DFT results

With r2SCAN+D3(BJ), we obtain for sulfur-site arsenic (site 6 of 8) in Hf2ZrTaS8 [Cm, no. 8] (1/16 substitution) a substitution energy E_sub of 1.92 eV. With GGA-PBEsol, we obtain for Sn2BiSbSe5(0 1 0) [Cm, no. 8] (5.8 Å thick film) a VBM depth below vacuum of 4.52 eV. Calculations on Ti4CoAg(1 1 0) [P4/mmm, no. 123] (8.3 Å thick film) with GGA-PBEsol yield a surface energy σ of 2.09 J/m². Calculations on the (110) surface of Ti4RuAg [P4/mmm] (4.2 Å film) with PET-OMAD-S (machine-learned potential) yield a surface energy σ of 1.88 J/m². Calculations on FrLiAg2S2 [C2/m, no. 12] with r²SCAN yield an effective mass of electrons of 0.43 m_e. In the lab, Rb2MnF5 (P4/mmm) shows an ordered moment of 3.3 μB (for Mn, give or take 0.1, by neutron diffraction, on a powder). With BEEF-vdW, we obtain for Rb2MnF5 [P4/mmm] a highest spin moment of any atom of 3.605 μ_B. With r²SCAN, we obtain for a neutral O vacancy (next to 1 Fe and 1 Ta) in K3Ta2FeO9 [P-3m1] (30-atom cell) a total spin magnetic moment of the cell of 8 μ_B and a highest spin moment of any atom of 3.104 μ_B. Calculations on aluminum-site magnesium in B2 IrAl [Pm-3m, no. 221] (1/16 substitution) with OFR2 yield a DOS within ~0.4 eV of EF of 0.226 states/eV per atom. With HSE, we obtain for Ag2CdGeSe2Te2 [C2] a calculated largest energy gap near the Fermi level of 0.740 eV and a calculated occupied-unoccupied gap of 0.740 eV. Calculations on Na2AlScSe4 [P2/m, no. 10] with GGA-PBEsol yield a volume per atom of 21.7 Å^3/atom. With r2SCAN+SOC, we obtain for a neutral missing thallium atom (site 2 of 2) in AuTlSb [Pna21, no. 33] (relative to the pure elements, supercell of 24 atoms) (remark: doubtful: it includes the strain energy of another functional's geometry) a defect formation enthalpy ΔHf of 0.74 eV. Calculations on GaAlTe3(0 1 0) [Cc, no. 9] (18.9 Å thick film) with r²SCAN yield a calculated band gap Eg of 0.93 eV.